First-principles data

Hf₃Ta₅N₈ in Amm2, No. 38; TM; atomic volume: 11 Å^3/atom
Nb₃Se₄ in P6₃/m, No. 176; r2SCAN; atomic volume: 22 Å^3/atom; vs experimental value: volume = 21.48 Å³/atom (diffraction)
SrAuBi in P6₃/mmc, No. 194; HSE06; atomic volume: 30 Å^3/atom; vs experimental value: volume = 28.80 Å³/atom (diffraction)
FeMnSb₂O₈ in Cmmm, No. 65; r2SCAN; atomic volume: 11 Å^3/atom